First-principles data

Formula  Symmetry  Case  Functional  Remark  Result  experiment
In$_2$Co  #123  -  PBEsol  without LO-TO splitting  highest Γ-point phonon frequency 235 cm^-1  -
PtAu2  Cmcm  -  TM  doubtful: it includes the strain energy of another functional's geometry  formation energy 0.06 eV per atom  -
InGa3AlAs5  R3m  -  HSE06  -  unit cell dimension a 4.077 Å; c-axis length 50.07 Å; crystal density 5.015 g/cm³; nearest-neighbor distance averaged over all atoms 2.474 Å  -
AlGa$_2$AgLa  #119  -  HSE06  -  lowest Γ-point phonon frequency excluding acoustic modes (imaginary reported as negative) 69.75 cm^-1  -
SnAl$_2$ZnO$_6$  #164  under biaxial strain of +1.6% in the (0001) plane  vdW-DF2  -  average volume per atom 12.3 Å^3/atom  -
Ga$_4$PAsSb$_2$  #25  -1.5% [010] uniaxial strain  r2SCAN  -  lowest Γ-point phonon frequency excluding acoustic modes (imaginary reported as negative) 57.48 cm^-1  -
Cd$_2$SSe  #31  -  r2SCAN  -  average volume per atom 27.0 Å^3/atom  -
AlMoV$_2$  #40  -  HSE06  -  average volume per atom 14.0 Å^3/atom  -
LaTe$_2$  #12  -  r2SCAN  -  avg. 1NN shell distance (Te site) 3.222 Å  -
C$_2$H$_3$HgClN  #11  -  r²SCAN+D3(BJ)  -  average volume per atom 13.8 Å^3/atom  -
Y3ScAl4Ge4  Cm  -  N12  -  formation energy -0.72 eV per atom  -
MgCdZnS3  R3m  -  r2SCAN  without LO-TO splitting  highest Γ-point phonon frequency 365 cm^-1  -
AgTa$_3$  #65  -  EAM (force field)  doubtful: it relaxed to a cell whose proportions differ from the given one's by over 8%  average volume per atom 18.2 Å^3/atom  -
AgCa  #63  -  WC  -  density of electronic states g(E) within roughly 0.2 eV on either side of the Fermi level 0.575 states/eV per atom; mean magnitude of the group velocity on the Fermi surface 5.726 10⁵ m/s  -
AlVNb$_6$  #200  -  PBEsol  -  Poisson's ratio (Voigt–Reuss–Hill average) 0.327; polycrystalline P-wave velocity 5.912 km/s; isotropic aggregate V$_S$ 2.999 km/s; θ$_D$ from the mean sound velocity 390.4 K  -
wurtzite-stannite CdCu$_2$SiS$_4$  -  external pressure of 2.5 GPa  AM05  -  average volume per atom 18.5 Å^3/atom  CdCu2SiS4 (Pmn21) at ambient pressure: volume = 19.24 Å³/atom (diffraction)